Crystal  Symmetry  Case  lab value  Theory  Result
SrMgAl4  P6/mmm, #191  -  -  DFT (r2SCAN)  phonon resistivity ρ_ph perpendicular to c at T = 300 K 12.46 micro-ohm cm; c-axis resistivity due to electron-phonon scattering at 300 K 39.03 micro-ohm cm; dimensionless electron–phonon coupling λ_el-ph 0.668; electron mean free path at 300 K 7.441 nm
CaZrCu2  P4/mmm  on the lattice of CaZrIr2  -  hybrid DFT (HSE06)  calculated E_gap 0.00 eV
RbK2InCl4  P2/m, #10  (001) plane strained biaxially by -1.5%  -  hybrid DFT (HSE06)  calculated E_gap 4.31 eV
RuAl (ruthenium aluminide)  P213, #198  -  RuAl (Pm-3m): resistivity = 14.3 μΩ cm (polycrystal, 300 K, van der Pauw)  DFT (PBEsol)  intrinsic resistivity at 300 K 49.3 micro-ohm cm